Calculated properties

Calculations on an atomically thin sheet of GeS (biaxially strained in plane by -0.5%) with HSEsol yield an ionization potential of 5.47 eV.
With HSE06@PBE, we obtain for PbAsO3 in #225 (at 4 GPa) a theoretical minimum direct band gap of 2.100 eV.
With LDA, we obtain for rock-salt ZrC (uniaxially strained by +1.5% along [001]) (remark: without LO-TO splitting) an ω_max(Γ) of 460 1/cm. As measured, unstrained ZrC (Fm-3m) has a zone-centre TO phonon of 13 THz, or 434 cm⁻¹ (zone-centre optical mode, TO and LO not distinguished).
With r2SCAN, we obtain for Ba2LaNbO6 in #12 (-1.5% (010) biaxial strain) an a-axis lattice constant of 10.37 Å, a cell length b of 6.171 Å, a cell parameter along the c axis of 6.075 Å, a crystal density of 6.295 g/cm^3, an average nearest-neighbor distance of 2.161 Å and a min. La–1NN distance of 2.349 Å.
Calculations on Li3Cd in #225 with PBEsol yield a N(E) within ~0.2 eV of EF of 0.442 states/eV per atom, an avg. Fermi velocity vF of 7.856 10⁵ m/s, a shear modulus (VRH average) of 9.31 GPa, a Hill-averaged Young's modulus of 24.77 GPa, a C11 of 27.54 GPa and a C12 of 22.79 GPa.
With PW91, we obtain for ordered CdSe0.25Te0.75 in #156 an electron band mass of 0.05 m₀.
Calculations on Al2Co in P-3m1 with SevenNet-l3i5 (machine-learned potential) yield a min. optical phonon freq. at Γ (imag. as negative) of -66.45 1/cm.
Calculations on PbGe5C6 in #156 (in the unit cell of PbSi5C6) with PBE0@PBE yield a theoretical E_gap of 2.37 eV.
Calculations on stishovite (SiO2) in P42/mnm with PBE yield a C33 of 691.3 GPa, a C44 of 229.0 GPa, a Hill-averaged Poisson ratio of 0.201, a polycrystalline longitudinal elastic wave velocity vl of 11.42 km s⁻¹, a polycrystalline transverse sound velocity of 6.985 km s⁻¹ and a Debye temperature ΘD from the average sound velocity of 1146 K. Experiment gives it a C33 of 762 GPa (single crystal, Brillouin scattering), a C44 of 258 GPa (stishovite, Brillouin scattering), a Poisson's ratio of 0.217 (stishovite, 298 K, isotropic aggregate average from single-crystal elastic constants), a longitudinal speed of sound of 11.92 km/s (stishovite, 300 K), a transverse speed of sound of 7.174 km/s (polycrystal, ultrasonic) and a Debye temperature of 1217 K (stishovite, 298 K, from elastic constants, from room-temperature elastic moduli).
Calculations on raspite (PbWO4) (uniaxially strained by +1% along [100]) with PET-OMat-S (machine-learned potential) yield an E_strain of 0.273 meV atom⁻¹ and a uniaxial stress (+ tensile, − compressive) of 0.482 GPa.
Calculations on Sc2AlN3 in #164 with MACE-MPA-0 (machine-learned potential) (remark: without LO-TO splitting) yield an ω_max(Γ) of 683 1/cm.
With PBEsol, we obtain for ScAlO3 in #161 a heat of formation of -3.31 eV/atom.
With HSE06@PBE, we obtain for olivine-type MgAl2S4 (+2.25% (010) biaxial strain, out-of-plane dimension fixed) a theoretical minimum direct band gap of 3.974 eV. In the lab, unstrained MgAl2S4 (Pnma) shows a band gap of 4.33 eV (single crystal, 13 K, optical absorption).
With PBEsol, we obtain for Ti3Mo3Si5 in #8 a volume of 16.8 A^3/atom.
Calculations on Na2YS2F in #65 (in the unit cell of Na2YSe2F) with r2SCAN yield a theoretical minimum direct band gap of 2.439 eV.
Calculations on hcp Co in #194 (-1% (0001) biaxial strain) with PBE yield a magnetic moment of 1.57 μ_B/atom. Experimentally, unstrained Co (P63/mmc) has a saturation moment per atom of 1.751 μB.
Calculations on ordered Ga0.5In1.5O3 in #8 with MACE-MPA-0 (machine-learned potential) yield a volume of 13.0 A^3/atom.
Calculations on ordered Cd0.75Hg0.25S in #156 (uniaxially strained by -1% along [11-20]) with PBEsol yield an electron band mass of 0.07 m₀.
With MACE-MPA-0 (machine-learned potential), we obtain for SrPbNb2O6 in P4/mmm a bulk modulus B of 172 GPa.
With SevenNet-0 (machine-learned potential), we obtain for IrPt2PdSi4 in #6 (-1% (001) biaxial strain) a volume of 15.0 A^3/atom.
With PBEsol, we obtain for an atomically thin sheet of Hf3S5Se (biaxially strained in plane by +1.5%) a hole eff. mass (directional harmonic avg.) of 0.237 m₀, an E_strain of 4.714 meV atom⁻¹ and a mean normal membrane stress (tension positive) of 1.369 N/m.
Calculations on KFe2As2 in I4/mmm (+0.5% uniaxial strain along [100]) with r2SCAN yield a theoretical E_gap of 0.00 eV. Experimentally, unstrained KFe2As2 (I4/mmm) has a band gap of 0 eV (a metal, no gap).
With PBEsol, we obtain for MgZn4S4Se in #160 (uniaxially strained by +1.5% along [0001]) (remark: doubtful: the cell isn't fully relaxed) a hole eff. mass (directional harmonic avg.) of 0.515 m₀, an E_strain of 1.464 meV atom⁻¹ and a uniaxial stress (+ tensile, − compressive) of 1.702 GPa.
With PBE, we obtain for Ca4Ni4Ge3 in #63 a heat of formation of -0.52 eV/atom.
With LDA, we obtain for MnBi2Te4 in #166 (under uniaxial strain of -4.5% in the [11-20] direction, other dimensions fixed) a theoretical E_gap of 0.00 eV. In experiments on unstrained MnBi2Te4 (R-3m), the band gap is 0.17 eV (single crystal, 30 K, infrared interband onset).
Calculations on HfTaC2 in #166 with r2SCAN yield a crystal density of 13.59 g/cm^3, an average nearest-neighbor distance of 2.258 Å, an a-axis lattice constant of 3.208 Å, a cell parameter along the c axis of 15.78 Å and an average nearest-neighbor distance at the 6-coordinate Ta site of 2.245 Å. Experiment gives Ta0.5Hf0.5C (alloy, rock salt, Fm-3m) a density of 13.6 g/cm³ (X-ray diffraction).
With r2SCAN, we obtain for SnGe3S4 in C2/m (-1% biaxial strain in the (001) plane) a volume of 20.9 A^3/atom.
Calculations on 4H-SiC in P63mc (+0.5% uniaxial strain along [0001]) with PBE yield a theoretical minimum direct band gap of 3.329 eV. In the lab, unstrained SiC (cubic, F-43m) shows a smallest direct gap of 6.0 eV (300 K).
With GFN1-xTB (tight binding), we obtain for Ga2InAs3 in #156 a volume of 24.5 A^3/atom.
With PBE, we obtain for Mn2Ni3Sb in P-3m1 a volume of 13.4 A^3/atom.
With CHGNet 0.3.0 (machine-learned potential), we obtain for La2NiAlO6 in #123 a min. optical phonon freq. at Γ (imag. as negative) of 51.11 1/cm.
With PBEsol+D3, we obtain for 2H-SnS2 (uniaxially strained by -1% along [1-100]) (remark: without LO-TO splitting) an ω_max(Γ) of 342 1/cm. Experimentally, unstrained SnS2 (P-3m1) has a highest zone-centre phonon of 339 cm⁻¹ (single crystal, room-temperature far-infrared reflectivity).